Computed values

Formula; Symmetry; Case; measured; Functional; Remark; Result
Ru2Cl5Br; Amm2; -; -; LDA; doubtful: it includes the strain energy of another functional's geometry; energy of formation -0.75 eV/atom
tetragonal Sc2YN3; No. 139; biaxial ε_∥ = +1.6%, (001) plane; -; PET-OMat-S (machine-learned potential); -; "energy relative to the unstrained cell 7.201 meV/atom; mean in-plane stress, positive in tension 5.479 GPa"
orthorhombic SnHfO4; No. 65; biaxially strained by -2.25% in the (001) plane, cell otherwise fixed; -; PBEsol; without LO-TO splitting; top optical phonon 819 cm-1
Si3C; P3m1; +0.8% biaxial strain in the (0001) plane; -; LDA; -; density of states within about 0.4 eV of the Fermi level 0.167 states/eV per atom
CoF2; P42/mnm; -; volume 11.68 Å³/atom (diffraction); PBEsol; -; volume 11.4 Å³/atom
TaW2N3; Cm; -; -; PBE; doubtful: it includes the strain energy of another functional's geometry; energy of formation -0.44 eV/atom
LaNbO4; P-4m2; -; LaNbO4 (C2/c): volume 13.95 Å³/atom (diffraction); PBE; -; volume 12.9 Å³/atom
monoclinic Al4Ga4N7P; No. 8; -; -; PET-OMat-S (machine-learned potential); -; energy of formation -0.80 eV/atom
trigonal Al2MgCGe; No. 156; [0001] axis strained by +2.4%, remaining dimensions unchanged; -; r2SCAN; -; "mean distance to the nearest neighbour 2.288 Å; shortest distance from Mg to its first shell of neighbours 2.710 Å; longest distance from Mg to its first shell of neighbours 2.979 Å"
orthorhombic AlGa2N3; No. 44; [010] axis strained uniaxially by +2%; AlGa2N3 (alloy, P63mc): band gap 4.09 eV (film, photoluminescence peak); HSE06@PBE; -; theoretical band gap 3.69 eV
CsSbO2; C2/c; -; -; HSE06@PBE; -; theoretical smallest direct gap 3.448 eV
monoclinic NiCo3RuSi10; No. 8; [010] axis strained uniaxially by -2%; -; r2SCAN; -; "density of states within about 0.4 eV of the Fermi level 0.322 states/eV per atom; energy relative to the unstrained cell 2.546 meV/atom; uniaxial stress, positive in tension -3.179 GPa"
orthorhombic Zr2SrBaO6; No. 38; -; -; RPBE; doubtful: it includes the strain energy of another functional's geometry; energy of formation -3.09 eV/atom
trigonal CdZnSeTe; No. 156; biaxial ε_∥ = +1%, (11-20) plane; -; PET-OMAD-S (machine-learned potential); -; "energy relative to the unstrained cell 1.403 meV/atom; mean in-plane stress, positive in tension 0.807 GPa"
tetragonal CuLu2S4; No. 139; -; -; MACE-MPA-0 (machine-learned potential); -; energy of formation -1.16 eV/atom
cubic Ga2CoLi; No. 225; -; -; PBEsol; -; "density of states within about 0.2 eV of the Fermi level 0.531 states/eV per atom; mean Fermi velocity 5.640 10⁵ m/s; shear modulus (Hill average) 59.07 GPa; Young's modulus (Hill average) 152.2 GPa; elastic constant C11 154.8 GPa; elastic constant C12 102.1 GPa"
orthorhombic HgCuAg; No. 74; -; -; MACE-MPA-0 (machine-learned potential); -; energy of formation 0.15 eV/atom
NbAs; I41md; -; -; r2SCAN; -; lowest optical phonon at the zone centre (negative if imaginary) 147.8 cm⁻¹
trigonal Sn2K2AsSb; No. 156; [1-100] axis strained by +2%, remaining dimensions unchanged; -; HSE06; doubtful: the step to a band edge, which was taken from another method's bands, may not hold here; theoretical band gap 0.35 eV
tetragonal Ga2NAs; No. 115; -; -; r2SCAN; without LO-TO splitting; top optical phonon 470 cm-1
zinc-blende ZnO; -; [111] axis strained uniaxially by -3%; -; Tersoff (force field); -; lowest optical phonon at the zone centre (negative if imaginary) 659.2 cm⁻¹
trigonal ordered Ge0.5Si0.5P; No. 156; -; -; HSE06; -; theoretical smallest direct gap 1.704 eV
tetragonal YSbO4; No. 141; -; -; PBEsol; -; "shear modulus (Hill average) 45.17 GPa; Young's modulus (Hill average) 121.5 GPa; elastic constant C11 216.0 GPa; elastic constant C12 57.09 GPa; elastic constant C13 92.44 GPa"
orthorhombic SnTiSe4; No. 31; -; -; rVV10; -; "density of states within about 0.4 eV of the Fermi level 0.402 states/eV per atom; energy relative to the P3m1 order with 0% unlike pairs 12.13 meV/atom"